Calculations on CeIrPt2 (space group P4/mmm, tetragonal) with r2SCAN yield a K_0 of 204 GPa.
With r2SCAN+rVV10, we obtain for mercury oxide (HgO) (space group Pm-3m, cubic) a mean atomic volume of 13.0 A^3/atom. As measured, HgO (Imm2) has a volume of 16.13 Å³/atom (diffraction).
With r2SCAN+rVV10, we obtain for Zr8CuCd (space group P4/mmm, tetragonal) a mean atomic volume of 21.4 A^3/atom.
With r2SCAN, we obtain for Ca2NiSn2 (space group Pmmn, orthorhombic) a ρ_calc of 5.05 g/cm³, a decomposition energy (negative if stable) of 0 meV/atom, a cohesive energy of the solid of 3.67 eV/atom and a DOS at E_F of 0.47 per eV per atom.
With r2SCAN+rVV10, we obtain for FrCsPdBr4 (space group Pmmm) a magnetic moment of 0.00 μ_B/atom.
With r2SCAN, we obtain for CuMn3Ge4O12 (space group Immm, orthorhombic) a ρ_calc of 6.14 g/cm³, a decomposition energy (negative if stable) of 193 meV/atom and a cohesive energy of the solid of 4.79 eV/atom.
With r2SCAN, we obtain for AgIrF7 (space group C2/m, monoclinic) a highest magnetic moment on any atom of 0.87 μ_B, a saturation magnetization of 0.15 T and a ferromagnetic stabilization energy relative to the lowest competing magnetic order of 0.0 meV per magnetic atom.
With PET-OMat, Reuss's bound at 300 K (on a structure that the potential relaxed and DFT didn't), we obtain for Mn5O8(OH)2 (space group Cm) a bulk modulus in the Reuss approximation at 300 K computed with a machine-learned force field of 127 GPa.